At the r2SCAN with independent particles and r2SCAN's gap, at long wavelengths level, CaTa2O6 (Pnma, orthorhombic) (based on the r2SCAN crystal structure) shows a refraction index of 2.17 and a birefringence δ of 0.0970.
According to HSE06 hybrid DFT, LiYbW2O8 (P2/c, monoclinic) (single point on the HSE06+D3 geometry) (remark: of the electrons alone, at long wavelengths) has a refraction index of 1.99 and a birefringence δ of 0.0803.
According to HSEsol, 3C-SiC (F-43m) (remark: of the electrons alone, at long wavelengths) has a refraction index of 2.53 and a birefringence δ of 0.000. In the lab, it shows a refractive index of 2.6264 (β, at 691 nm). In the lab, SiC (6-layer polytype, P63mc) shows a size of the birefringence of 0.043 (at 589 nm, Thibault's sodium-light value).
According to RPBE, fergusonite SmNbO4 (remark: of the electrons alone, at long wavelengths) has a refraction index of 2.13 and a birefringence δ of 0.0749.
At the revPBE+D3 level, InI (Cmcm, orthorhombic) (remark: of the electrons alone, at long wavelengths) shows a refraction index of 3.17 and a birefringence δ of 0.300.
At the r2SCAN meta-GGA level, beta-K2CrO4 (at the r2SCAN+D4 geometry) (remark: of the electrons alone, at long wavelengths) shows a refraction index of 1.65 and a birefringence δ of 0.0180. As measured, K2CrO4 (Pnma) has a refractive index of 1.74 (rhombic, at 589 nm).
At the revPBE level, BaMgF4 (Cmc21, orthorhombic) (remark: of the electrons alone, at long wavelengths) shows a refraction index of 1.49 and a birefringence δ of 0.0367. In the lab, it shows a refractive index of 1.45 (at 530 nm, least principal value).
At the PBE+U level, K2Mo2O7 (P-1, triclinic) (remark: of the electrons alone, at long wavelengths) shows a refraction index of 1.77 and a birefringence δ of 0.224.
According to revPBE, Ba2TiGe2O8 (Cmm2, orthorhombic) (remark: of the electrons alone, at long wavelengths) has a refraction index of 1.84 and a birefringence δ of 0.0480.
According to B3LYP, Ca2AlTaO6 (P21/c) (remark: of the electrons alone, at long wavelengths) has a refraction index of 1.95 and a birefringence δ of 0.0128.
At the B3LYP level, rock-salt SrSe (Fm-3m) (remark: of the electrons alone, at long wavelengths) shows a refraction index of 2.12 and a birefringence δ of 0.000. In experiments on it, the refractive index is 2.22 (at 589 nm).
According to r2SCANh, Sr2InNbO6 (P21/c, monoclinic) (remark: of the electrons alone, at long wavelengths) has a refraction index of 2.03 and a birefringence δ of 0.00836.